HSE06 hybrid DFT gives Al$_{4}$NP$_{3}$ (Amm2, no. 38) a calculated band gap E$_{g}$ of 0.5 eV. r2SCAN meta-GGA gives Ag$_{4}$LiI$_{5}$ (R-3m, no. 166) (same cell size and shape as Na$_{4}$LiI$_{5}$) (remark: without LO-TO splitting) a maximum zone-center phonon frequency (no LO-TO splitting) of 199 cm⁻¹. DFT (PBEsol) gives Sc2InAlN4 (R-3m) a second-order elastic constant C$_{33}$ of 423.5 GPa, a second-order elastic constant C$_{44}$ of 106.4 GPa, a Poisson's ratio (Voigt–Reuss–Hill average) of 0.256, a longitudinal sound velocity v$_{l}$ (polycrystalline) of 8.272 km/s, an isotropic aggregate V$_{S}$ of 4.734 km/s and a Debye characteristic temperature from elastic data of 708.6 K. DFT (PBEsol) predicts that HfTi3Si2C6 (P3m1) (+1.5% biaxial strain in the (0001) plane, other dimensions held) (remark: doubtful) has a static ε$_{r}$ of 24. DFT (PBEsol) predicts that ordered RuAl$_{1.75}$In$_{1.25}$ (Cm, no. 8) has an isotropic aggregate V$_{S}$ of 3.124 km/s and a Debye characteristic temperature from elastic data of 388.1 K. HSE06 hybrid DFT gives Pd$_{2}$Al (C2/m, no. 12) a near-Fermi-level density of states (DOS, window half-width ≈ 0.2 eV) of 0.264 states/eV per atom. DFT (PBEsol) predicts that ordered Ga$_{0.75}$Al$_{0.25}$As$_{0.5}$Sb$_{0.5}$ (P3m1, no. 156) has an E$_{f}$ of -0.2 eV atom⁻¹. HSEsol predicts that SnB$_{2}$TiS$_{6}$ (R-3, no. 148) (+0.5% biaxial strain parallel to (0001)) has a calculated smallest direct gap of 1.005 eV, an E$_{strain}$ of 0.352 meV atom⁻¹ and an average of the two in-plane principal stresses (tension taken as positive) of 0.588 GPa. PBEsol+DMFT predicts that Ta2TiN3 (P63/mmc) has a maximum long-time d-shell magnetic moment in the paramagnetic phase of 0.177 Bohr magnetons, a maximum short-time (τ = 0) d-shell moment of 1.427 Bohr magnetons and a mass enhancement m*/m of 1.118. r2SCAN+D3(BJ)-ATM+SOC predicts that Sn$_{3}$S$_{3}$Se$_{2}$Te (R3, no. 146) has an electron effective mass of 0.35 mₑ. EV93 predicts that CaSO$_{4}$ (I4$_{1}$/amd, no. 141) has a calculated band gap E$_{g}$ of 6.6 eV. HSEsol predicts that Ti$_{2}$C (P-3m1, no. 164) has a near-Fermi-level density of states (DOS, window half-width ≈ 0.2 eV) of 0.451 states/eV per atom and a Fermi velocity averaged over the Fermi surface of 3.911 10⁵ m/s. EAM (force field) gives NiPt$_{3}$Al$_{8}$ (Pm-3m, no. 221) a maximum zone-centre phonon frequency ω$_{max}$ of the modelled cell of 311.9 cm⁻¹ and an energy of mixing ΔE$_{mix}$ (reference states: PtAl$_{2}$ and NiAl$_{2}$, both in space group Fm-3m) of 7.475 meV atom⁻¹. r2SCAN+D3(BJ) predicts that Hf$_{2}$PtS$_{4}$Se$_{2}$ (P3m1, no. 156) has a volume per atom of 22 A^3/atom. r2SCAN meta-GGA gives Sc$_{3}$LiIn$_{3}$Si$_{2}$ (P-62m, no. 189) (same cell size and shape as Sc$_{3}$CuIn$_{3}$Si$_{2}$) a near-Fermi-level density of states (DOS, window half-width ≈ 0.2 eV) of 0.422 states/eV per atom. SOGGA gives Zn$_{2}$SiO$_{4}$ (P-3m1, no. 164) an electron effective mass of 0.31 mₑ. PET-OMat-S (machine-learned potential) predicts that MgAu2O4 (I41/a) has a frequency of the lowest Γ-point optical mode (negative values denote imaginary frequencies) of -68.14 cm⁻¹. PBEsol+D3(BJ)-ATM predicts that NaAlAsH (P63mc) (at 9 GPa) (remark: without LO-TO splitting) has a maximum zone-center phonon frequency (no LO-TO splitting) of 1761 cm⁻¹. DFT (PBEsol) predicts that Ag$_{2}$MgSiO$_{4}$ (C2/m, no. 12) has a volume per atom of 11 A^3/atom. PET-OMAD-S+D3(BJ) (machine-learned potential) gives NbSe$_{2}$I$_{2}$ (C2/m, no. 12) (remark: doubtful: it relaxed to a cell whose proportions differ from the given one's by over 8%; without LO-TO splitting) a maximum zone-center phonon frequency (no LO-TO splitting) of 325 cm⁻¹. r2SCAN+rVV10 predicts that LaRhSi3 (Fmm2) has a near-Fermi-level density of states (DOS, window half-width ≈ 0.4 eV) of 0.315 states/eV per atom. DFT (PBEsol) predicts that D03 Fe$_{3}$Ge (+3% (110) biaxial strain, out-of-plane dimension fixed) has a magnetization M of 1.4 μB/atom. When unstrained Fe3Ge (Fm-3m) is measured, the saturation moment per atom is 1.323 μB (saturation magnetisation). HSE06 hybrid DFT gives Mn$_{2}$AlSi (P4/mmm, no. 123) a volume per atom of 12 A^3/atom. r2SCAN+rVV10 gives ReTe$_{2}$ (P-6m2, no. 187) a calculated density of 8.918 g/cm³, an average nearest-neighbor distance of 2.686 angstrom, a lattice constant a of 3.683 angstrom, a unit-cell parameter c of 20.99 angstrom and an average nearest-neighbor distance at the 6-coordinate Re site of 2.686 angstrom. When ReTe2 (orthorhombic, Pbca) is measured, the density is 9.712 g/cm³ (X-ray density).